Computed values

[r2SCAN] NaLaScNbO6 [C2/m], +3% uniaxial strain along [100]: energy relative to the unstrained cell = 7.718 meV/atom, uniaxial stress, positive in tension = 6.395 GPa
[WC] tetragonal Mn (manganese) [I4/mmm]: volume = 10.7 Å³ per atom; vs measured: Mn (I-43m): volume 12.20 Å³/atom (diffraction)
[PBEsol] orthorhombic ordered Hf₀.₂₅Ti₀.₇₅O₂ [Cmmm], (100)-plane biaxial strain: +1.5%: hole mass (harmonic mean over directions) = 2.410 m_e, energy relative to the unstrained cell = 8.080 meV/atom, mean in-plane stress, positive in tension = 8.081 GPa
[PBE] monoclinic Fe₄CoPtNi₄ [Pm], (001)-plane biaxial strain: +3%: longest distance from Ni to its first shell of neighbours = 2.662 Å, strain normal to the (001) plane = -1.933 %